Calculated properties

Within optB86b-vdW, NiAs-type CrTe (P63/mmc) is found to have a V/N of 22.1 A^3/atom. In experiments on it, the volume is 21.31 Å³/atom (diffraction).